PBE gives Pb2HfTiO6 (Pmm2) (+2.4% biaxial strain in the (100) plane, other dimensions held) (remark: doubtful) a hole eff. mass (directional harmonic avg.) of 0.638 m_0. WC gives H-phase Ti2CS (at 8 GPa) a near-Fermi-level density of states (DOS, window half-width ≈ 0.2 eV) of 0.248 states/eV per atom. r2SCAN gives Li3La (P4/mmm) (remark: doubtful) a cell volume per atom of 27.7 Å³ per atom. r2SCAN gives YSc3InN5 (Cm) a computed E_g (direct) of 1.632 eV. PBEsol gives AgWO3 (Pm-3m) a near-Fermi-level density of states (DOS, window half-width ≈ 0.2 eV) of 0.223 states/eV per atom, an arithmetic mean of the Voigt and Reuss shear moduli of 59.23 GPa, a Young's modulus (Voigt–Reuss–Hill average) of 164.3 GPa, an elastic tensor component C11 of 467.6 GPa, an elastic tensor component C12 of 128.2 GPa and an elastic tensor component C44 of 23.82 GPa. LDA gives AsTe (Fm-3m) (+1% biaxial strain in the (001) plane, other dimensions held) a computed band gap of 0.00 eV. PBEsol predicts that Li2VCoS4 (C2/m) has a magnetization M of 0.25 μB per atom. PBEsol predicts that CuIn2Sn2 (C2/c) has an a of 6.404 Å, a lattice constant b of 11.49 Å, a lattice parameter c of 6.220 Å, a ρ_calc of 7.703 g/cm³, a mean nearest-neighbour (NN) spacing of 2.712 Å and a β (conventional cell) of 92.07 deg. PBEsol gives BaCaTi2O6 (R3m) an enthalpy of formation of -3.20 eV per atom. rev-vdW-DF2 gives WMoO4 (P-6m2) a cell volume per atom of 11.5 Å³ per atom. r2SCAN predicts that ZrTi2N3 (C2/m) (-1.2% biaxial strain in the (010) plane) has a near-Fermi-level density of states (DOS, window half-width ≈ 0.4 eV) of 0.377 states/eV per atom, an energy relative to the unstrained structure of 5.466 meV per atom and an average in-plane stress (tensile positive) of -6.869 GPa. LDA gives MgZnF4 (Cmmm) (+1.6% uniaxial strain along [010], other dimensions held) a mean nearest-neighbour (NN) spacing of 1.979 Å, a min. Mg–1NN distance of 1.975 Å and a maximum first-shell Mg–neighbour separation r_max of 1.984 Å. PBEsol predicts that Ga2AlN3 (P3m1) (-1.5% biaxial strain in the (0001) plane) has an effective mass of electrons of 0.23 m_0. PET-OMAD-S (machine-learned potential) gives rhombohedral Sb (R-3m) a cell volume per atom of 29.8 Å³ per atom. In the lab, Sb (R-3m) shows a volume of 29.96 Å³/atom (4 K, diffraction). PBE gives CTiO4 (Cmmm) (remark: without LO-TO splitting) a top zone-centre optical mode of 853 cm^-1. AM05 gives GaAlS3 (Cm) (remark: doubtful) an effective mass of electrons of 0.60 m_0. PBEsol gives FePtB2 (Amm2) (on the lattice of FeNiB2) a near-Fermi-level density of states (DOS, window half-width ≈ 0.2 eV) of 0.463 states/eV per atom, an average electron speed at the Fermi level of 3.152 10⁵ m/s, a spin polarization near E_F of -20.23 % and a largest atomic spin magnetic moment of 0.651 Bohr magnetons. r2SCAN gives SrCa3Zn2N4 (Amm2) an effective mass of electrons of 1.27 m_0. GLLB-SC gives Ca2ZnN2 (I4/mmm) (+2.4% biaxial strain in the (001) plane) an effective mass of electrons of 0.45 m_0. PBE gives Nb2Se5 (C2/m) an incompressibility of 22 GPa. SevenNet-l3i5 (machine-learned potential) gives KScTi2O6 (Pmm2) an enthalpy of formation of -2.96 eV per atom. r2SCAN predicts that MnPtGe (P63/mmc) (spins ferromagnetic) has a near-Fermi-level density of states (DOS, window half-width ≈ 0.4 eV) of 0.439 states/eV per atom, a spin polarization near E_F of -17.73 % and a largest atomic spin magnetic moment of 3.901 Bohr magnetons. LDA predicts that LaB6 (Pm-3m) has a near-Fermi-level density of states (DOS, window half-width ≈ 0.2 eV) of 0.129 states/eV per atom, an arithmetic mean of the Voigt and Reuss shear moduli of 143.9 GPa, a Young's modulus (Voigt–Reuss–Hill average) of 344.7 GPa, an elastic tensor component C11 of 513.2 GPa, an elastic tensor component C12 of 28.70 GPa and an elastic tensor component C44 of 100.1 GPa. Measurements on it find a Young's modulus of 400 GPa, a C11 of 453 GPa, a C12 of 18 GPa (single crystal, 200 K, ultrasonic) and a C44 of 84 GPa (single crystal, 200 K, ultrasonic). PBEsol predicts that Mn2Se3 (R-3c) (on the lattice of Mn2S3) has a mean nearest-neighbour (NN) spacing of 2.278 Å and a mean bond length between the Se site and its 4 nearest neighbours of 2.302 Å.